Simulation summary

* CuGaO2 (P3m1), at 4 GPa: PBE lattice constant a 3.187 Å, lattice constant c 5.469 Å, density 5.706 g/cm³, mean distance to the nearest neighbour 1.907 Å, shortest distance from O to its first shell of neighbours 1.825 Å, longest distance from O to its first shell of neighbours 2.018 Å; vs expt.: CuGaO2 (R-3m) at ambient pressure: density 6.034 g/cm³ (X-ray)
* WTiSi2 (Pm): PET-MAD-S 1.6 (machine-learned potential) (remark: doubtful: it relaxed to a cell whose proportions differ from the given one's by over 8%) bulk modulus 181 GPa
* NbW2C3 (P3m1), P3m1 order with 17% unlike pairs: PW91 density of states within about 0.4 eV of the Fermi level 0.527 states/eV per atom
* WTiV2O8 (P2/m): PBE net moment 0.28 μB/atom
* ZnSe (F-43m), on the lattice of ZnS: PET-OMat-S (machine-learned potential) bulk modulus 109 GPa; vs expt.: unstrained ZnSe (zincblende, F-43m): bulk modulus 62 GPa (ultrasonic)
* TiGeSi2O8 (P3m1), at 15 GPa: PBEsol (remark: doubtful) mean electron mass 1.05 m_e
* rock-salt MgSe (Fm-3m): HSE06@PBE computed band gap 2.71 eV; vs expt.: MgSe (zinc blende, F-43m): band gap 4.05 eV (300 K)
* rutile GeO2 (P42/mnm), -1% uniaxial strain along [001]: PET-OMat-S+D3(BJ) (machine-learned potential) volume 9.6 Å³/atom; vs expt.: unstrained GeO2 (P42/mnm): volume 9.26 Å³/atom (diffraction)
* Mo5RuAl2 (P-4m2), +1.6% biaxial strain in the (110) plane: SevenNet-0 (machine-learned potential) volume 15.5 Å³/atom
* Li2NbBiO6 (R3), +1.2% biaxial strain in the (0001) plane: PBEsol energy relative to the unstrained cell 1.558 meV/atom, mean in-plane stress, positive in tension 2.192 GPa
* Sn4C9Si3 (P3m1): PET-MAD-S 1.6 (machine-learned potential) energy of formation 0.91 eV/atom
* TiCr3N4 (Pm-3m): PBE spin polarisation near the Fermi level 38.55 %, largest spin moment on one atom 2.431 μB
* Pt3Ir5Si4 (P3m1): PBEsol energy of formation -0.48 eV/atom
* Ag4FCl3 (P4/mmm), +1% biaxial strain in the (110) plane: PBEsol strain normal to the (110) plane -1.153 %
* orthorhombic potassium niobium oxide, started as Pm: PBE computed smallest direct gap 2.897 eV
* OsSi (osmium monosilicide) (P213), on the lattice of FeSi: GW (G0W0@PBE) (remark: doubtful: the step to a band edge, which was taken from another method's bands, may not hold here) computed band gap 0.41 eV; vs expt.: unstrained OsSi (cubic FeSi type, P213): band gap 0.34 eV (300 K)
* ScAu2P2As (P-6m2): PBE+D3(BJ) energy of formation -0.14 eV/atom
* HfTiFe2H2 (Amm2), -1.6% biaxial strain in the (001) plane: PBE lattice constant a 4.128 Å, lattice constant b 2.938 Å, lattice constant c 10.11 Å, density 9.214 g/cm³, mean distance to the nearest neighbour 1.854 Å, shortest distance from Hf to its first shell of neighbours 2.089 Å
* BaCuTiO4 (I4mm), at 4 GPa: PBEsol volume 12.2 Å³/atom
* SnPbSi6 (R3m), on the lattice of SnGeSi6: PET-OMAD-S (machine-learned potential) lowest optical phonon at the zone centre (negative if imaginary) 27.36 cm⁻¹
* Mn2Rh2SbIn3 (Pm): RPBE net moment 0.00 μB/atom
* WAu (Pm-3m): PBEsol volume 16.4 Å³/atom
* WVO4 (P21/c): HSEsol net moment 0.49 μB/atom
* HfPtSi (F-43m), +3% uniaxial strain along [001], other dimensions held: PET-OMAD-S+D3(BJ) (machine-learned potential) energy relative to the unstrained cell 11.93 meV/atom, uniaxial stress, positive in tension 6.693 GPa
* L21-TiNi2Al: r²SCAN density of states within about 0.2 eV of the Fermi level 0.802 states/eV per atom, mean Fermi velocity 3.124 10⁵ m/s
* ZnSiN2 (zinc silicon nitride) (R3m): CHGNet 0.3.0 (machine-learned potential) volume 10.8 Å³/atom
* K3GaSe3 (P21/c), -1.5% biaxial strain in the (010) plane: PBE mean electron mass 0.29 m_e
* tetragonal SBT, -3% biaxial strain in the (001) plane, other dimensions held: PBEsol hole mass (harmonic mean over directions) 1.544 m_e, energy relative to the unstrained cell 35.94 meV/atom, mean in-plane stress, positive in tension -14.83 GPa
* PbTiO3 (PTO) (Amm2): MACE-MPA-0 (machine-learned potential) volume 13.1 Å³/atom; vs expt.: PbTiO3 (P4mm): volume 12.68 Å³/atom (298 K, diffraction)
* Ni2OTe (P3m1): PBEsol density 7.341 g/cm³, mean distance to the nearest neighbour 2.028 Å, lattice constant a 3.415 Å, lattice constant c 5.845 Å, mean distance from the Ni site to its first shell of neighbours 1.941 Å
* K5AgTe3 (P-62m): PBEsol (remark: without LO-TO splitting) top optical phonon 146 cm-1
* Sc3In2Al3N8 (C2/m), C2/m order with 33% unlike pairs: revPBE computed smallest direct gap 1.718 eV